Computed values

| Formula | Symmetry | System | Method | Remark | Result | measured |
|---|---|---|---|---|---|---|
| Cd3 S2 Se1 Te3 Zn3 | Cm | - | r2SCAN | - | electron band mass 0.12 m₀ | - |
| As1 Ni1 P1 Zr2 | P63/mmc | (11-20)-oriented surface, 5.7 Å thick layer | PET-OMat-S (machine-learned potential) | - | E_surf 1.64 J/m2 | - |
| LiSrBO3 | P21/c | - | DD-PBE0 | - | theoretical largest gap near E_F 8.014 eV; theoretical gap between the highest occupied and lowest unoccupied levels 8.014 eV | LiSrBO3 (P21/c): optical gap 5.81 eV (powder, sol-gel phosphor host, Gd-doped samples studied, diffuse reflectance) |
| Mo2 Ta1 W1 | P4/mmm | (110)-oriented surface, 4.5 Å thick layer | r2SCAN+SOC | - | WF 4.53 eV | - |
| Ca2 Sr1 Te3 | P-3m1 | - | r2SCAN | - | harmonic average of the effective mass of holes over crystal directions 0.361 m₀ | - |
| ScTaO4 | P2/m | - | r2SCAN+D3(BJ) | - | a 4.592 angstrom; cell parameter along the b axis 3.124 angstrom; lattice parameter c 5.476 angstrom | - |
| M'-type YTaO4 | - | Ru_Ta defect, substitution level 1/4 | r2SCAN | - | substitution energy E_sub 7.90 eV | - |
| Co2 Fe1 Ge1 | Fm-3m | - | PBEsol | - | volume 11.2 Å3/atom | - |
| S1 Se3 Zn4 | Cm | - | HSE06 | - | heat of formation -0.89 eV/atom | - |
| Cd4 Mg1 S3 Te2 | I-4m2 | (100)-oriented surface, 8.6 Å thick layer | PBEsol | - | E_surf 0.34 J/m2 | - |
| Ge3 In1 Pt4 Y2 | C222 | Sn_Ge defect (8-fold site), substitution level 1/9 | PBEsol | - | DOS near E_F (about ±0.4 eV) 0.546 states/eV per atom | - |
| Al1 Ga1 S3 | R32 | Vac_Ga^{0} defect, supercell size: 40 atoms, reference: pure elements | LDA | doubtful: it includes the strain energy of another functional's geometry | defect formation enthalpy ΔH_f 4.82 eV | - |
| Ca1 Ir1 Sr2 | Pnma | - | LDA | - | DOS near E_F (about ±0.4 eV) 0.515 states/eV per atom | - |
| Ag2 K1 Rb1 Te2 | P-3m1 | - | r2SCAN | - | harmonic average of the effective mass of holes over crystal directions 0.184 m₀ | - |
| As2 Cu1 Ho1 | P4/nmm | - | MACE-MPA-0 (machine-learned potential) | - | volume 18.8 Å3/atom | volume 18.34 Å³/atom (diffraction) |
| Au1 Br1 Ga1 I3 | P1 | 2D slab, thickness 1 layer | HSEsol | doubtful | ionization potential 6.95 eV | - |
| Br1 Cs4 F1 H2 | Pmmm | - | WC | - | theoretical energy band gap 2.73 eV | - |
| Ga1 Pd2 Sr1 | C2/m | - | HISS | - | DOS near E_F (about ±0.4 eV) 0.315 states/eV per atom | - |
| Pb6 Se3 Sn2 Te5 | Amm2 | Se_Pb^{0} defect (next to 5 Se and 1 Te), supercell size: 32 atoms | optB88-vdW | - | theoretical largest gap near E_F 0.267 eV; theoretical gap between the highest occupied and lowest unoccupied levels 0.000 eV | - |
| Mo7 V5 | C2/m | (100)-oriented surface, 6.5 Å thick layer | r2SCAN | - | WF 4.74 eV | - |
| Al1 Ge1 Ni1 | F-43m | Zn_Ni defect, substitution level 1/8 | r2SCAN | - | substitution energy E_sub 1.44 eV | - |
| L12 TiIr3 | Pm-3m | (111) surface, 11.1 Å film | HSE06 | doubtful: it includes the strain energy of another functional's geometry | E_surf 2.87 J/m2 | - |
| Pd3Au3Ag | P63/m | - | EAM (force field) | - | lowest ω_opt(Γ) (< 0 if imaginary) 61.67 cm-1 | - |
| Hf1 Se2 Te4 Zr2 | Cm | - | rVV10 | without LO-TO splitting | top zone-centre optical mode 215 cm-1 | - |